Computed values

| formula | space group | system | measured | method | result |
|---|---|---|---|---|---|
| Zn5S2SeTe2 | R3m, no. 160 | - | - | PBEsol | volume 23.2 Å³/atom |
| orthorhombic barium disilicide | Pnma, no. 62 | - | volume 29.03 Å³/atom (diffraction) | PBEsol | volume 27.7 Å³/atom |
| FeIr3 | I4/mmm | - | - | LDA | density of states within about 0.2 eV of the Fermi level 1.236 states/eV per atom; mean Fermi velocity 3.671 10⁵ m/s; spin polarisation near the Fermi level 2.27 %; largest spin moment on one atom 2.113 μB |
| lithium barium aluminum antimonide (LiBaAlSb2) | I-4m2, no. 119 | - | - | HSE06 | computed smallest direct gap 0.950 eV |
| cesium potassium gold antimonide (CsKAuSb) | Ama2, no. 40 | - | - | MACE-MPA-0 (machine-learned potential) | shear modulus (Hill average) 6.47 GPa; Young's modulus (Hill average) 17.16 GPa; highest zone-centre vibration of the computed cell 170.5 cm⁻¹; Poisson's ratio (Hill average) 0.326; longitudinal speed of sound in a polycrystal 2.203 km/s; transverse speed of sound in a polycrystal 1.120 km/s |
| CuY2ScN | P4/mmm | - | - | sX-LDA | computed band gap 0.00 eV |
| Ga2Al2P3Sb | C2 | at 1.5 GPa | - | r²SCAN | volume 21.9 Å³/atom |
| CrN | I4/mmm | - | CrN (phase not stated): ordered moment 2.36 μB (for Cr, 4.2 K, low-temperature distorted phase, neutron diffraction) | AM05 | density of states within about 0.4 eV of the Fermi level 0.831 states/eV per atom; largest spin moment on one atom 2.067 μB |
| Ta-Nb-Pt compound Ta5Nb3Pt2 | Amm2, no. 38 | - | - | BEEF-vdW | density of states within about 0.4 eV of the Fermi level 1.080 states/eV per atom; energy of mixing from Nb4Pt and Ta4Pt in the Fmmm structure 4.077 meV/atom |
| AuIn3As2Te2 | P-4m2 | at 8 GPa | - | HSE06 | volume 27.5 Å³/atom |
| Al3InTe4 | Pm-3m | - | - | PBEsol | bulk modulus 57 GPa |
| Ag-Au-Cd compound AgAu5Cd2 | I4/mmm, no. 139 | - | - | HISS | computed band gap 0.00 eV |